Compound & Symmetry & Case & Theory & Remark & Result & lab value \\
\hline
GeSiCSn & R3m & under uniaxial strain of +1% in the [0001] direction & rSCAN & - & DOS near E_F (about ±0.2 eV) 0.028 states/eV per atom & - \\
Zr2HfTiO8 & Immm & -0.8% (001) biaxial strain & PBEsol & - & conduction-band effective mass 1.14 mₑ & - \\
MoSeTe & P-3m1 & -1.2% (0001) biaxial strain & PET-OMAD-S+D3(BJ) (machine-learned potential) & - & lowest zone-center optical phonon frequency (negative if imaginary) 32.74 cm^-1 & - \\
Al3NSb2 & I-4m2 & - & PBE & - & D_calc 4.339 g cm⁻³; mean nearest-neighbor separation 2.351 Å; a-axis lattice constant 3.966 Å; c-axis length 16.48 Å; mean bond length between the Sb site and its 4 nearest neighbours 2.624 Å & - \\
B2 nickel monoaluminide & - & at the lattice parameters of RuAl & WC+SOC & - & calculated band-gap energy 0.00 eV & unstrained NiAl (CsCl structure, Pm-3m): band gap = 0 eV (metallic, no gap) \\
Si2CGe & P-6m2 & at 2 GPa & rVV10 & - & relative volume change -9.213 % & - \\
ordered Sn0.2Ge0.8Se & R3m & - & rSCAN & doubtful: it relaxed to a cell whose proportions differ from the given one's by over 8% & calculated minimum direct band gap 0.534 eV & - \\
Ti4Si3Ge & P2/m & +2% biaxial strain in the (100) plane & PBE & - & DOS near E_F (about ±0.2 eV) 0.531 states/eV per atom; strain-induced change in total energy 8.351 meV/atom; mean in-plane stress (negative in compression) 4.250 GPa & - \\
titanium(IV) carbide (TiC) & Fm-3m & at the lattice parameters of HfC & PBE & - & mean nearest-neighbor separation 2.323 Å; mean bond length between the Ti site and its 6 nearest neighbours 2.323 Å & - \\
NaAuTe & P63/mmc & - & PBEsol & - & mean atomic volume 26.1 Å^3/atom & volume = 25.54 Å³/atom (diffraction) \\
cubic Laves phase CaPt2 & - & - & r2SCAN & - & DOS near E_F (about ±0.2 eV) 0.652 states/eV per atom; m.p. 2147 K & - \\
CrVCN & Cm & - & MACE-MPA-0 (machine-learned potential) & not the ground state & highest zone-center phonon frequency of the computed cell 614.1 cm^-1 & - \\
SiGa & P63mc & at a pressure of 2 GPa & MS2 & - & DOS near E_F (about ±0.2 eV) 0.360 states/eV per atom; Fermi-surface average of v_F 9.589 10⁵ m/s & - \\
SnZnSe2 & P4/mmm & on the lattice of SnZnTe2 & PBEsol & - & DOS near E_F (about ±0.2 eV) 0.526 states/eV per atom; Fermi-surface average of v_F 5.409 10⁵ m/s & - \\
FeCoB2 & I-4m2 & - & r2SCAN & doubtful: it includes the strain energy of another functional's geometry & formation energy -0.27 eV per atom & - \\
TaNO & C2/m & +0.8% uniaxial strain along [001] & PBEsol & - & distance from N to its farthest first-shell neighbor 2.203 Å; average strain perpendicular to the loading direction -0.257 % & - \\